Simulation summary

We ran r2SCAN+U on sodium iron oxide (Na₃Fe₂O₅) (P1) and found that its volume is 10.7 A^3/atom.

We ran r²SCAN on lithium tantalum boride (Li₂TaB₄) (P6/mmm) and found that its magnetic moment is 0.00 μ_B/atom.

We ran HSE on cesium gold oxide (CsAuO) (I4/mmm) and found that its calculated lowest direct bandgap is 2.47 eV.

When tantalum iridium germanide (TaIrGe) (F4̄3m) is calculated with r²SCAN, the magnetic moment is 0.00 μ_B/atom.

We ran r²SCAN on Li9Ag3Bi4 (P-43m) and found that its ρ_calc is 6.55 g/cm^3, its E_hull (compound itself excluded from the hull) is 25 meV/atom and its energy of cohesion is 2.44 eV atom⁻¹.

We ran r2SCAN+rVV10 on potassium tritelluride (Imma) and found that its first-step O₂ uptake by mass is 5.2 %.

When Fe2O(PO4) (C2/c) is calculated with HSE, the maximum local moment m_max is 3.97 μB, the μ_0M_s is 0.00 T and the ferromagnetic stabilization energy relative to the lowest competing magnetic order is -61 meV per magnetic atom. In experiments on Fe2O(PO4) (Pnma), the ordered moment is 4.22 μB (for Fe, the larger of two iron sites, at 12.1 K).

We ran r²SCAN on FeAu₃ intermetallic (P4/mmm) and found that its maximum local moment m_max is 3.26 μB, its μ_0M_s is 0.00 T, its absolute spin polarisation at the Fermi level is 0.0 % and its ferromagnetic stabilization energy relative to the lowest competing magnetic order is -67 meV per magnetic atom. As measured, FeAu3 (alloy, Fm-3m) has an ordered moment of 3 μB (for Fe, SQUID magnetometry) and a saturation moment per atom of 0.725 μB.

We ran HSE on lithium metaborate (I4̄2d) and found that its heat of formation is -2.49 eV atom⁻¹. Experiment gives LiBO2 (P21/c) a formation enthalpy of -2.674 eV/atom (298 K).

We ran r²SCAN on copper iron sulfide (Cu₂Fe₅S₈) (P4̄m2) and found that its maximum local moment m_max is 3.31 μB and its μ_0M_s is 0.15 T.

When ZrTa2Si6 (C222) is calculated with r²SCAN, the shear modulus G is 139.9 GPa and the Young's modulus (Y) is 331 GPa.

We ran r²SCAN on YTl (Cmcm) and found that its magnetic moment is 0.00 μ_B/atom.